PET-OMat-S (machine-learned potential) predicts that NaLiScMnSe4 in #10 has a formation energy of -1.13 eV per atom.
r2SCAN predicts that sphalerite ZnSe (+1.5% uniaxial strain along [001]) (remark: without LO-TO splitting) has a top zone-centre optical mode of 204 1/cm. Experimentally, unstrained ZnSe (zinc blende, F-43m) has a highest zone-centre phonon of 205 cm⁻¹ (powder, 300 K, Raman scattering).
PET-OMAD-S (machine-learned potential) predicts that LiBa2NTe in #123 has a bulk elastic modulus of 40 GPa.
LDA predicts that BaSrAlNbO6 in F-43m has a V/N of 11.8 Å³/atom.
vdW-DF-cx predicts that Na2Ag2Br3I in P4/mmm has a formation energy of -1.14 eV per atom.
r2SCAN predicts that YInP2O8 in I-4m2 has an orientationally averaged effective hole mass (harmonic average) of 2.732 mₑ, a Hill-averaged shear modulus GH of 66.68 GPa, a modulus of elasticity (Hill average) of 174.7 GPa, a highest zone-center phonon frequency of the computed cell of 1066 1/cm, a mixing energy relative to YPO4 and InPO4 in the I41/amd structure of 8.830 meV atom⁻¹ and a VRH Poisson's ratio of 0.310.
r2SCAN gives Mg2Zn2Se3S in C2 a static dielectric constant ε0 of 7.9.
MACE-MPA-0 (machine-learned potential) gives Cu2MgSnSSe3 in Cm (on the lattice of Cu2CdSnSSe3) (remark: without LO-TO splitting) a top zone-centre optical mode of 280 1/cm.
MACE-MPA-0 (machine-learned potential) gives LuBi2O4Cl in #123 a formation energy of -2.22 eV per atom.
SevenNet-l3i5 (machine-learned potential) gives TaFe3Ni2 in #42 (remark: doubtful: it relaxed to a cell whose proportions differ from the given one's by over 8%) a bulk elastic modulus of 211 GPa.
HSE06+D3 predicts that HgAlSF in #156 has a crystal density of 4.741 g cm⁻³, an avg. NN distance rNN of 2.268 Å, an a of 3.588 Å, a lattice constant c of 8.752 Å and a mean first-shell distance at the F site of 1.643 Å.
PBEsol+DMFT gives MgCo3Mn6O16 in #156 (remark: not the ground state) a max. long-lived d moment (PM state) of 2.956 μ_B and a largest instantaneous d-shell magnetic moment of 3.142 μ_B.